{"compound": "Si2GeSn", "space_group": "P-4m2", "system": "(001) in-plane biaxial strain of +2%", "method": "PET-MAD-S 1.6 (machine-learned potential)", "mean atomic volume [Å³/atom]": 24.8}
{"compound": "PdPtCo2", "space_group": "Cmmm", "method": "PBE", "mean atomic volume [Å³/atom]": 13.4}
{"compound": "SnHfS4", "space_group": "P-3m1", "method": "PET-OMAD-S+D3(BJ) (machine-learned potential)", "mean atomic volume [Å³/atom]": 20.7}
{"compound": "H2TiTeO6", "space_group": "R-3", "method": "r2SCAN", "mean atomic volume [Å³/atom]": 8.4}
{"compound": "SrTiO3", "space_group": "P4mm", "measured": "SrTiO3 (Pm-3m): volume = 11.85 Å³/atom (diffraction)", "method": "PBE+U", "mean atomic volume [Å³/atom]": 12.4}
{"compound": "Cs2InSbBr6", "space_group": "Fm-3m", "system": "-3% biaxial strain in the (111) plane", "method": "PBEsol", "mean atomic volume [Å³/atom]": 37.7}
{"compound": "HgCdSTe", "space_group": "P3m1", "system": "(0001) in-plane biaxial strain of -0.8%", "method": "Stillinger-Weber (force field)", "mean atomic volume [Å³/atom]": 28.8}
{"compound": "zinc-blende aluminum phosphide", "system": "(001) in-plane biaxial strain of +0.8%", "method": "PET-OMat-S (machine-learned potential)", "mean atomic volume [Å³/atom]": 21.1}